Calculations on Zn3Se2Te (space group C222) with evGW0@PBEsol yield a calculated minimum direct band gap of 1.011 eV. Calculations on AgIn3As2Se2 (space group P-4m2) with HSE yield a calculated minimum direct band gap of 0.535 eV. With HSE, we obtain for AuAlS2 (space group P2/c) (+2.25% uniaxial strain along [001], other dimensions held) a calculated minimum direct band gap of 2.404 eV, an energy relative to the unstrained structure of 3.886 meV atom⁻¹ and an axial stress under uniaxial loading (tensile positive) of 2.866 GPa. Calculations on hexagonal LiIO3 (+0.8% (0001) biaxial strain) with HSE yield a calculated minimum direct band gap of 5.226 eV. With GGA-PBEsol, we obtain for AlGa3S6 (space group P1) a calculated minimum direct band gap of 1.900 eV. With TASK, we obtain for chalcopyrite CuGaTe2 (space group I-42d) (+1% uniaxial strain along [100]) a calculated minimum direct band gap of 1.063 eV. In experiments on unstrained CuGaTe2 (I-42d), the band gap is 1.24 eV (at about 300 K). With r²SCAN0, we obtain for YZnPO (space group P4/nmm) a calculated minimum direct band gap of 3.013 eV. Calculations on RbLi2TeF (space group P4/mmm) with WC yield a calculated minimum direct band gap of 1.640 eV. Calculations on CaBe2As2 (space group P-3m1) with HSEsol yield a calculated minimum direct band gap of 2.082 eV. Calculations on GeSiO4 (space group Cmmm) (+1.5% shear strain between [001] and [100]) with LDA yield a calculated minimum direct band gap of 3.388 eV. With DD-RSH-CAM, we obtain for ZnWO4 (space group P2/c) a calculated minimum direct band gap of 5.778 eV. Calculations on CsRbTe2 (space group Pmc21) (+1% (001) biaxial strain) with LDA yield a calculated minimum direct band gap of 1.056 eV. Calculations on InGa2AlAs4 (space group R3m) with HISS+SOC yield a calculated minimum direct band gap of 1.176 eV. With HSE, we obtain for MgCd5Te6 (space group C222) (+1.5% shear deformation between [010] and [001]) a calculated minimum direct band gap of 1.745 eV, an energy relative to the unstrained structure of 0.495 meV atom⁻¹ and a shearing stress (τ) of 0.301 GPa. Calculations on SrLa2O4 (space group Fd-3m) with r²SCAN yield a calculated minimum direct band gap of 4.254 eV. Calculations on W3MoS5Se3 (space group P3m1) with PBEsol+SOC yield a calculated minimum direct band gap of 0.971 eV. Calculations on tetragonal PbTiO3 (space group P4mm) with QSGW yield a calculated minimum direct band gap of 4.785 eV. With HSE, we obtain for Sr2SnSe3 (space group P-3m1) a calculated minimum direct band gap of 1.935 eV. Calculations on Ba2CN2BrI (space group Cm) with PBEsol+D3 yield a calculated minimum direct band gap of 3.854 eV. Calculations on Sc2O2Se (space group P-3m1) (-3% strain along the [0001] axis, no transverse cell relaxation) with LC-ωPBE yield a calculated minimum direct band gap of 7.777 eV, an energy relative to the unstrained structure of 11.46 meV atom⁻¹ and an axial stress under uniaxial loading (tensile positive) of -8.544 GPa. With B3LYP, we obtain for BaBi2S4 (space group R-3m) a calculated minimum direct band gap of 2.137 eV. With AM05, we obtain for MgZn3Se2Te2 (space group P3m1) (-3.6% (0001) biaxial strain) a calculated minimum direct band gap of 0.564 eV. Calculations on α-PbO (space group P4/nmm) (-0.8% uniaxial strain along [100]) with HSE yield a calculated minimum direct band gap of 3.273 eV. Experiment gives unstrained PbO (P4/nmm) a smallest direct gap of 2.84 eV (300 K, optical absorption). With HSE, we obtain for LaBiO2Se (space group P21/m) (+3% strain along the [001] axis, no transverse cell relaxation) a calculated minimum direct band gap of 3.272 eV. Calculations on GeSn3O8 (space group Pmmm) (in the unit cell of HfSn3O8) with HSE yield a calculated minimum direct band gap of 1.896 eV. With B3LYP, we obtain for MgCd2Zn3S6 (space group P3m1) a calculated minimum direct band gap of 2.775 eV. With mBEEF, we obtain for Ca2MgO3 (space group Immm) (under an applied pressure of 1.5 GPa) a calculated minimum direct band gap of 5.185 eV. Calculations on KClF6 (space group R-3) with HISS yield a calculated minimum direct band gap of 4.946 eV. With LDA, we obtain for AlScN2 (space group C2/m) (-3% (100) biaxial strain) a calculated minimum direct band gap of 0.902 eV. Calculations on Ba2LaBiO6 (space group C2/m) (under uniaxial strain of -4.5% in the [010] direction) with WC yield a calculated minimum direct band gap of 2.471 eV. Experiment gives unstrained Ba2LaBiO6 (monoclinic double perovskite, C2/m) an optical gap of 1.77 eV (powder, diffuse reflectance). With RS-DDH, we obtain for BaHfN2 (space group I-42d) a calculated minimum direct band gap of 3.297 eV. When BaHfN2 (P4/nmm) is measured, the smallest direct gap is 2.18 eV (298 K, diffuse reflectance). With HLE17, we obtain for SrPtO3 (space group Imma) (+1% (100) biaxial strain) a calculated minimum direct band gap of 0.392 eV.